Simulation summary

When unstrained Ag2CO3 (monoclinic, P21/m) is measured, the band gap is 2.36 eV (powder, UV-vis diffuse reflectance).
Task: estimate the HSE06 result for Ag2CO3 (P21/m) (+1.5% uniaxial strain along [100], other dimensions held).
Answer: calculated band gap Eg 1.91 eV

Q: What does HSE06 give for SrSe2 (C2/c) (remark: doubtful: differences from other cells or methods may come from unequal k-meshes, smearings or other settings)?
A: The calculated band gap Eg is 1.21 eV.

Q: What does HSE06 give for MgPt2Ni (P4/mmm) (collinear AFM, moments changing sign from one (100) plane to the next)?
A: The calculated band gap Eg is 0.00 eV.

Task: estimate the WC result for Cd2Fe3Ge (R-3m).
Answer: calculated band gap Eg 0.00 eV

Experimentally, Mn3Ge (phase not stated) has a band gap of 0 eV (a metal, no gap).
Q: What does SCAN+rVV10 give for Mn3Ge (P63/mmc)?
A: The calculated band gap Eg is 0.00 eV.

Q: What does r²SCAN give for AgTlO2 (R-3m) (+3.6% biaxial strain in the (11-20) plane)?
A: The calculated band gap Eg is 0.00 eV.

Task: estimate the HSE06 result for Au2Co2TeO6 (C2/m).
Answer: calculated band gap Eg 1.19 eV

Q: What does LAK give for Cu3Ga (Fm-3m)?
A: The calculated band gap Eg is 0.00 eV.